First-principles data

In experiments on ZrO2 (P21/c), the bulk modulus is 210 GPa (ZrO2 type, 7-coordinated). We ran SCAN on monoclinic zirconium(IV) oxide and found that its bulk modulus is 188 GPa.

In the lab, CdCr2Se4 (Fd-3m) shows a bulk modulus of 81 GPa (powder, 300 K, synchrotron XRD in helium). We ran MS2 on cadmium selenochromite spinel and found that its bulk modulus is 75 GPa.

In experiments on MgB2 (P6/mmm), the bulk modulus is 147.2 GPa. We ran PBE0 on AlB2-type MgB2 (space group P6/mmm) and found that its bulk modulus is 153 GPa.

Experimentally, WB2 (P63/mmc) has a bulk modulus of 349 GPa (powder, ultrasonic). We ran HSE06+D3 on ω-tungsten diboride and found that its bulk modulus is 367 GPa.

In experiments on CsBr (Pm-3m), the bulk modulus is 15.6 GPa (adiabatic). When CsCl-type caesium bromide (geometry optimized at the r²SCAN+rVV10 level) is calculated with RPA, the bulk modulus is 18 GPa.

When Cd2SiO4 (Fddd) is measured, the bulk modulus is 119.5 GPa (by diffraction, on a single crystal). We ran vdW-DF-cx on thenardite-type cadmium orthosilicate and found that its bulk modulus is 124 GPa.

Measurements on CuBr (F-43m) find a bulk modulus of 39 GPa (zincblende). We ran r2SCAN, Reuss's bound at 300 K on γ-copper monobromide and found that its bulk modulus is 47 GPa.

When delafossite CrPdO2 is calculated with optB86b-vdW, the bulk modulus is 177 GPa.

We ran HSE06+D3 on MgAgAs-type PdErSb and found that its bulk modulus is 113 GPa.

In the lab, Mg2Sn (Fm-3m) shows a bulk modulus of 41 GPa. When cubic dimagnesium stannide is calculated with optB88-vdW, the bulk modulus is 42 GPa.

As measured, RbCl (Fm-3m) has a bulk modulus of 16.2 GPa. When rock salt rubidium chloride (space group Fm-3m) is calculated with vdW-DF3-opt2, the bulk modulus is 18 GPa.

As measured, CdSe (P63mc) has a bulk modulus of 53 GPa. When cadmoselite (cadmium(II) selenide) is calculated with PBE+D3, the bulk modulus is 50 GPa.

Experimentally, SnTe (Fm-3m) has a bulk modulus of 42 GPa (rock-salt). We ran RPA on rock salt stannous telluride (geometry optimized at the r²SCAN+rVV10 level) and found that its bulk modulus is 48 GPa.

We ran r2SCANh on caesium manganese bromide (CsMnBr3) (space group P6_3/mmc) and found that its bulk modulus is 15 GPa.

When dicalcium cuprate (Ca2CuO3) (space group Immm) is calculated with SCAN, Reuss's bound, as under hydrostatic pressure, the bulk modulus is 122 GPa.

In the lab, CuGaTe2 (I-42d) shows a bulk modulus of 51.5 GPa (from speeds of sound). We ran DFT-r2SCAN on chalcopyrite copper gallium ditelluride and found that its bulk modulus is 55 GPa.

In experiments on MgO (Fm-3m), the bulk modulus is 162.2 GPa (periclase, adiabatic, ultrasonic). We ran PET-MAD, Reuss's bound at 300 K, on a structure that the potential relaxed and DFT didn't on MgO (space group Fm-3m) and found that its bulk modulus is 153 GPa.

In experiments on Eu (bcc, Im-3m), the bulk modulus is 8.3 GPa (300 K). When Eu (space group Im-3m) is calculated with vdW-DF2, the bulk modulus is 15 GPa.

Experimentally, Hf2SnC (P63/mmc) has a bulk modulus of 169 GPa (MAX phase). When hafnium tin carbide MAX phase (space group P6_3/mmc) is calculated with AM05, the bulk modulus is 151 GPa.

In the lab, SrCO3 (Pnma) shows a bulk modulus of 64 GPa (Brillouin scattering). When strontianite (SrCO3) (space group Pnma) is calculated with RPBE, the bulk modulus is 49 GPa.

We ran revPBE+D3, Reuss's bound, as under hydrostatic pressure on LB4 (Li2B4O7) (space group I4_1cd) and found that its bulk modulus is 39 GPa.

We ran vdW-DF-cx on kagome metal Bi5Ti3Cs and found that its bulk modulus is 31 GPa.

Experiment gives AgAuTe4 (P2/c) a bulk modulus of 41.1 GPa (low-pressure monoclinic P2/c, single crystal, 300 K, high-pressure XRD). We ran DFT-PBEsol on AgAuTe4 (space group P2/c) and found that its bulk modulus is 39 GPa.

In the lab, FeSe2 (Pnnm) shows a bulk modulus of 114.1 GPa (marcasite-type orthorhombic, single crystal, 300 K, single-crystal X-ray microdiffraction in diamond anvil cell). We ran HSE06+D3 on marcasite-type iron diselenide (space group Pnnm) and found that its bulk modulus is 124 GPa.

As measured, GaP (F-43m) has a bulk modulus of 88.7 GPa (zincblende). When zinc-blende GaP (space group F-43m) is calculated with PBEsol, Reuss's bound at 300 K, on the crystal relaxed again in that, the bulk modulus is 83 GPa.

When PbFeO(BO3) (space group Pnma) is calculated with BLYP, the bulk modulus is 41 GPa.

When huntite-type yttrium aluminium borate is calculated with r2SCAN, Reuss's bound, as under hydrostatic pressure, the bulk modulus is 196 GPa.

As measured, Ca2N (R-3m) has a bulk modulus of 45 GPa (synchrotron powder XRD in a diamond-anvil cell at room temperature). When calcium subnitride (Ca2N) (space group R-3m) is calculated with PBE0, Reuss's bound, as under hydrostatic pressure, the bulk modulus is 34 GPa.

In the lab, AlTi2C (P63/mmc) shows a bulk modulus of 144 GPa (polycrystal, ultrasonic speeds of sound). When AlTi2C MAX phase is calculated with BEEF-vdW, the bulk modulus is 140 GPa.

In experiments on InP (F-43m), the bulk modulus is 71 GPa (from measured elastic constants). When zinc blende indium monophosphide (space group F-43m) is calculated with r2SCAN+D3, the bulk modulus is 71 GPa.

When α-beryllium dihydride is calculated with PBE, Reuss's bound, as under hydrostatic pressure, the bulk modulus is 21 GPa.

When CoBr2 (P-3m1) is measured, the bulk modulus is 24.9 GPa. We ran r2SCAN+U+rVV10, Reuss's bound, as under hydrostatic pressure on CoBr2 (space group P-3m1) and found that its bulk modulus is 22 GPa.